Calculated properties

PET-MAD-S 1.6 (machine-learned potential) predicts that B1 Bi5 Ga3 In1 (R3m, No. 160) has a B0 of 43 GPa. r2SCAN gives Ge1 Hf2 O8 Zr1 (Cm, No. 8) (cell parameters taken from ZrTi2GeO8) an average nearest-neighbor distance ⟨dNN⟩ of 1.913 Å and a ⟨dNN⟩ (Hf site, 6-fold coordination) of 2.006 Å. HSE06+D3(BJ) gives Cu2RhCl6 (R-3) a largest local magnetic moment (spin contribution) of 0.343 μB. HLE17 predicts that Cd1 I3 Na1 (R-3, No. 148) has an electron band mass of 0.43 m0. LDA gives Bi1 Cs1 Sr1 (P4/nmm, No. 129) (at 3 GPa) a mean atomic volume of 40.2 Å³/atom. r2SCAN predicts that Cd1 Pb4 S4 Te1 (I4/m, No. 87) (remark: doubtful) has an orientationally averaged effective hole mass (harmonic average) of 0.453 m0. HSE06 gives GeSi5 (P2/c) (+1% biaxial strain in the (001) plane) a calculated lowest direct band-gap energy E_dir of 0.948 eV, an orientationally averaged effective hole mass (harmonic average) of 0.205 m0, an E_strained − E_unstrained of 2.237 meV/atom and an avg. in-plane stress (+ = tension) of 1.730 GPa. vdW-DF-C09 predicts that Ca2Au4Zn3Ga (P-4m2) (-4.5% uniaxial strain along [110]) has a N(E) within ~0.2 eV of EF of 0.393 states/eV per atom. MACE-MPA-0 (machine-learned potential) gives Mo2IrCo5 (Amm2) a ΔEf of -0.09 eV per atom. r2SCAN gives Al4 As1 Ga1 Sb4 (Imm2, No. 44) a mean atomic volume of 28.1 Å³/atom. r2SCAN gives Hf1 O6 Ti1 Zr1 (I4mm, No. 107) (remark: doubtful) an electron band mass of 1.99 m0. PBEsol+DMFT gives Hf1 Mo1 Nb1 (P3m1, No. 156) a maximum long-time d-shell magnetic moment in the paramagnetic phase of 0.094 μB, a largest instantaneous d-electron local moment of 1.751 μB and an effective mass enhancement of 1.072. AM05 predicts that Au1 K2 (P6/mmm, No. 191) has a lowest optical phonon frequency at Γ (imaginary shown as negative) of -61.05 cm-1. MACE-MPA-0 (machine-learned potential) gives Al1 Si2 Ti2 (Immm, No. 71) a ΔEf of -0.56 eV per atom. r2SCAN gives Al1 Ga1 O8 V2 (Cm, No. 8) a ΔEf of -2.61 eV per atom. EDIP (force field) predicts that 27H-SiC (uniaxially strained by +0.5% along [11-20]) has a mean atomic volume of 10.4 Å³/atom. As measured, unstrained SiC (24-layer polytype, R3m) has a volume of 10.37 Å³/atom (diffraction). r2SCAN predicts that VSi7C8 (P3m1) has a density of 3.400 g cm⁻³, an average nearest-neighbor distance ⟨dNN⟩ of 1.889 Å, a lattice parameter a of 3.083 Å, a lattice constant c of 20.39 Å and a ⟨dNN⟩ (V site, 4-fold coordination) of 1.961 Å. PBEsol gives As2 Mn1 Pt1 Sr1 (F222, No. 22) a ΔEf of -0.64 eV per atom. r2SCAN gives Nb4Ag3 (P6/mmm) a mean atomic volume of 17.7 Å³/atom. r2SCAN predicts that O6 Sc1 Ti2 V1 (R3, No. 146) (R3 ordered phase, 88% dissimilar pairs) has a mean atomic volume of 10.8 Å³/atom. PBEsol predicts that TiAuF6 (Fm-3m) (on the lattice of HfAuF6) has a calculated electronic band gap of 0.00 eV. r2SCAN gives Mo2 Ta3 W3 (Immm, No. 71) a lattice parameter a of 3.206 Å, a b of 4.552 Å, a lattice constant c of 18.09 Å, a density of 16.18 g cm⁻³ and an average nearest-neighbor distance ⟨dNN⟩ of 2.735 Å. r2SCAN gives Al3 Cu1 Ir1 Ni1 Y3 (P-62m, No. 189) a mean atomic volume of 18.9 Å³/atom. r2SCAN predicts that NaFeAlH6 (P312) (+0.75% biaxial strain in the (0001) plane) has an E_strained − E_unstrained of 0.498 meV/atom and an avg. in-plane stress (+ = tension) of 1.365 GPa. PBEsol+DMFT gives TiNiSi-type MnCoSi (uniaxial ε_[010] = +2%, ε⊥ = 0) a calculated electronic band gap of 0.00 eV. mBJ predicts that As2 Nb1 Ta1 (Imm2, No. 44) ((001) biaxial strain, ε = -2.4%) has a calculated electronic band gap of 0.00 eV. WC gives Ba2 Nb1 O6 Sc1 (Amm2, No. 38) ((010) biaxial strain, ε = -3%) (remark: doubtful) an electron band mass of 0.84 m0. r2SCAN gives Rh10 V1 W1 (Imm2, No. 44) (remark: doubtful: it includes the strain energy of another functional's geometry) a ΔEf of -0.21 eV per atom. r2SCAN+D3(BJ) predicts that MgAl2SnO6 (P-3m1) has a mean atomic volume of 11.0 Å³/atom. TASK predicts that Al2 N1 O1 Sc1 Si1 (R-3m, No. 166) has a calculated electronic band gap of 0.00 eV. MVS gives Ag2 Au1 Ni1 (P4/mmm, No. 123) (remark: doubtful: the average over energy may be far from the value at the Fermi level itself, and can even change the other way) a N(E) within ~0.2 eV of EF of 0.617 states/eV per atom. rVV10 gives C8H26Al2N4 (P-1, No. 2) (at 4.5 GPa) an orientationally averaged effective hole mass (harmonic average) of 2.868 m0.